C$_{7}$H$_{4}$Cl$_{2}$O (space group P2$_{1}$)
functional: rVV10
remark: doubtful
harmonic mean of the directional hole effective masses: 2.470 m0

Nb$_{2}$O$_{5}$ (space group P-1)
functional: r2SCAN+rVV10
remark: doubtful
harmonic mean of the directional hole effective masses: 1.051 m0

K$_{3}$AsP$_{2}$ (space group C2/c), -0.8% uniaxial strain along [100]
functional: DFT (r2SCAN)
remark: doubtful
harmonic mean of the directional hole effective masses: 2.200 m0

Mg$_{4}$ZnSeTe$_{4}$ (space group Cm), +2.25% biaxial strain in the (001) plane
functional: PBEsol+D4
harmonic mean of the directional hole effective masses: 0.391 m0

CsMg$_{3}$CdP$_{3}$ (space group Pmm2)
functional: DFT (r2SCAN)
harmonic mean of the directional hole effective masses: 1.344 m0
polycrystalline shear modulus in the Voigt-Reuss-Hill approximation: 21.30 GPa
aggregate Young's modulus Y (VRH): 52.61 GPa
ν$_{H}$: 0.235
longitudinal acoustic velocity (polycrystalline average): 4.278 km/s

LiAg$_{2}$InCl$_{6}$ (space group R3)
functional: DFT (r2SCAN)
harmonic mean of the directional hole effective masses: 2.924 m0

SrCaPt2O6 (space group C2/m)
functional: hybrid DFT (HSE06)
remark: doubtful
harmonic mean of the directional hole effective masses: 2.265 m0

C$_{6}$Br$_{6}$ (space group P2$_{1}$/c), on the lattice of C6I6
functional: r2SCAN+D3(BJ)
remark: doubtful
harmonic mean of the directional hole effective masses: 2.794 m0

Pb$_{3}$Cd$_{2}$S$_{3}$Te$_{2}$ (space group R3m)
functional: DFT (r2SCAN)
harmonic mean of the directional hole effective masses: 0.510 m0

RuBi$_{4}$Br$_{2}$ (space group I4/m), +3% biaxial strain in the (110) plane, other dimensions held
functional: vdW-DF-cx
remark: doubtful
harmonic mean of the directional hole effective masses: 3.135 m0

ZrS3 (space group P21/m), -2.25% uniaxial strain along [001], other dimensions held
functional: SCAN+rVV10
harmonic mean of the directional hole effective masses: 0.722 m0
experimental value: unstrained ZrS3 (P21/m): hole mass 0.87 m_e (along b, nano-ARPES)

MgCd$_{3}$Zn$_{2}$S$_{6}$ (space group P3m1), -3% biaxial strain in the (11-20) plane
functional: DFT-LDA
harmonic mean of the directional hole effective masses: 0.500 m0

As2OS2 (space group C2/m)
functional: HSE06+D3
remark: doubtful
harmonic mean of the directional hole effective masses: 1.005 m0

MgCdMo$_{2}$O$_{8}$ (space group P2)
functional: DFT (r2SCAN)
remark: doubtful
harmonic mean of the directional hole effective masses: 3.201 m0

UCd$_{2}$O$_{5}$ (space group C2/c), +3% biaxial strain in the (001) plane, other dimensions held
functional: HISS+SOC
remark: doubtful
harmonic mean of the directional hole effective masses: 2.733 m0

C10H6Se2 (space group P-1), at 1.5 GPa
functional: r2SCAN+D3(BJ)
harmonic mean of the directional hole effective masses: 1.656 m0

corundum-type Mg4Ta2O9 (space group P-3c1), at 3 GPa
functional: DFT (PBEsol)
remark: doubtful
harmonic mean of the directional hole effective masses: 2.658 m0

LiCd$_{2}$GaSe$_{4}$ (space group I-4)
functional: MGGAC
harmonic mean of the directional hole effective masses: 0.479 m0

ScSiGeTaO$_{8}$ (space group I-4m2), +0.8% biaxial strain in the (001) plane
functional: r2SCAN+rVV10
harmonic mean of the directional hole effective masses: 2.906 m0

Gd2S3-type Y$_{2}$O$_{3}$ (space group Pnma)
functional: DFT (r2SCAN)
remark: doubtful
harmonic mean of the directional hole effective masses: 1.372 m0

vacancy-ordered double perovskite Rb2PtCl6 (space group Fm-3m), under biaxial strain of +1% in the (001) plane
functional: DFT-LDA
remark: doubtful
harmonic mean of the directional hole effective masses: 2.646 m0

CH$_{4}$N$_{2}$Se (space group Pmc2$_{1}$)
functional: r2SCAN+D3(BJ)
harmonic mean of the directional hole effective masses: 1.125 m0

AgC$_{2}$N$_{3}$ (space group Pnma), -3% biaxial strain in the (001) plane
functional: DFT (r2SCAN)
remark: doubtful
harmonic mean of the directional hole effective masses: 1.302 m0

C$_{6}$H$_{6}$N$_{4}$O$_{2}$ (space group P-1), -1.5% biaxial strain in the (001) plane
functional: r2SCAN+D3(BJ)
remark: doubtful
harmonic mean of the directional hole effective masses: 5.112 m0

CH$_{7}$P$_{7}$O$_{4}$ (space group Pc)
functional: r2SCAN+D3(BJ)-ATM
harmonic mean of the directional hole effective masses: 1.490 m0

ZrTiGe$_{2}$O$_{8}$ (space group I-4), +1.2% biaxial strain in the (001) plane
functional: TM
harmonic mean of the directional hole effective masses: 1.013 m0

KCdCO$_{3}$H (space group P-6m2)
functional: DFT (r2SCAN)
remark: doubtful
harmonic mean of the directional hole effective masses: 4.051 m0

C$_{9}$H$_{7}$P$_{3}$ (space group P-1), +2% biaxial strain in the (001) plane
functional: rVV10
harmonic mean of the directional hole effective masses: 1.906 m0
E$_{strained}$ − E$_{unstrained}$: 0.481 meV per atom
mean in-plane stress (negative in compression): 0.303 GPa

In$_{2}$NbVO$_{8}$ (space group P2)
functional: DFT (PBEsol)
remark: doubtful
harmonic mean of the directional hole effective masses: 1.264 m0

C$_{46}$H$_{54}$Si$_{2}$ (space group P-1), at 2 GPa
functional: rVV10
remark: doubtful
harmonic mean of the directional hole effective masses: 2.070 m0

PbFCl-type BaFBr
functional: DFT (PBEsol)
harmonic mean of the directional hole effective masses: 1.058 m0

CCl2F3I (space group Cmce), -2.4% uniaxial strain along [001]
functional: r2SCAN+D3(BJ)
harmonic mean of the directional hole effective masses: 1.419 m0
E$_{strained}$ − E$_{unstrained}$: 0.268 meV per atom
uniaxial stress σ (positive in tension): -0.149 GPa